First-principles data

Within MACE-MPA-0 (machine-learned potential), Mn7Sn [I4/mmm] (remark: not the ground state) is found to have a volume per atom of 12.4 Å^3/atom.
Zr2N2BrI [Pmm2, No. 25] was studied in rev-vdW-DF2, where its volume per atom equals 22.9 Å^3/atom.
MoMnIr2 [P4/mmm, No. 123] was studied in MACE-MPA-0 (machine-learned potential), where its volume per atom equals 14.1 Å^3/atom.
Within r²SCAN, L12 VPd3 (+1.5% uniaxial strain along [001]) is found to have a volume per atom of 14.6 Å^3/atom. Experiment gives unstrained VPd3 (I4/mmm) a volume of 14.34 Å³/atom (diffraction).